Computed values

PET-OMat-S (machine-learned potential) run on AgCu4NiSn2 (space group R3m) finished: volume = 15.1 Å³ per atom
r2SCAN+rVV10 run on MgGe₂PbO₅ (space group P3m1) (remark: doubtful: it relaxed to a cell whose proportions differ from the given one's by over 8%) finished: volume = 14.9 Å³ per atom
PBE+D3(BJ) run on cubic SrF2 (space group Fm-3m), -1.6% biaxial strain in the (110) plane finished: volume = 15.9 Å³ per atom [observed: unstrained SrF2 (Fm-3m): volume 15.54 Å³/atom (diffraction)]
LDA run on Mg2SSe (space group P-4m2) finished: volume = 24.1 Å³ per atom
PET-OMat-S (machine-learned potential) run on CoCu2 (space group Fm-3m) finished: volume = 13.8 Å³ per atom
PET-OMat-S (machine-learned potential) run on Ni₂CuZn₃ (space group P4/mmm), ε_biax = -2% in the (110) plane finished: volume = 12.1 Å³ per atom
PET-MAD-S 1.6 (machine-learned potential) run on BaCaZr₂O₆ (space group P4/mmm), pressurized to 5 GPa finished: volume = 13.9 Å³ per atom
PBEsol run on CdMg₃S₂Se₂ (space group P3m1) finished: volume = 24.9 Å³ per atom
PET-OMat-S (machine-learned potential) run on wurtzite indium antimonide finished: volume = 36.5 Å³ per atom [observed: InSb (F-43m): volume 33.98 Å³/atom (diffraction)]
EAM (force field) run on PtAgCu2 (space group R-3m) finished: volume = 13.9 Å³ per atom
PBE run on MoNbRu2 (space group I4/mmm) finished: volume = 15.4 Å³ per atom
rev-vdW-DF2 run on GeSi₂C₂ (space group R3m) finished: volume = 12.7 Å³ per atom
SevenNet-0 (machine-learned potential) run on NaLiMn2O4 (space group Pmm2) finished: volume = 10.7 Å³ per atom
PBE run on Cs4SnS4 (space group P-43m) finished: volume = 40.1 Å³ per atom
rev-vdW-DF2 run on Pb₄SSeTe₂ (space group Pm) finished: volume = 31.8 Å³ per atom
r²SCAN run on Ba2PbHf3O9 (space group P4/mmm), at 5 GPa finished: volume = 13.9 Å³ per atom
LDA run on palladium diselenide (space group Pa3̄), relaxed from the Pbca structure finished: volume = 18.9 Å³ per atom [observed: PdSe2 (Pbca): volume 21.20 Å³/atom (diffraction)]
MACE-MPA-0 (machine-learned potential) run on CdAlGaS₄ (space group I4̄), ε_biax = -3% in the (110) plane finished: volume = 22.5 Å³ per atom
PBEsol run on Rb2GeS3 (space group C2/m), +4.5% biaxial strain in the (001) plane finished: volume = 32.0 Å³ per atom [observed: unstrained Rb2GeS3 (C2/m): volume 30.40 Å³/atom (296 K, diffraction)]
PBEsol run on ZrMoN2 (space group P-3m1), P-3m1 order with 8% unlike pairs finished: volume = 10.9 Å³ per atom
PET-MAD-S 1.6 (machine-learned potential) run on SnSiO₄ (space group F4̄3m) finished: volume = 22.2 Å³ per atom
GFN1-xTB (tight binding) run on Ru₇Rh (space group Amm2) finished: volume = 14.1 Å³ per atom
PET-OMat-S (machine-learned potential) run on Fe6PdSn4 (space group R-3m) finished: volume = 15.9 Å³ per atom
MACE-MPA-0 (machine-learned potential) run on Ta₃VO₁₀ (space group Pm) finished: volume = 13.8 Å³ per atom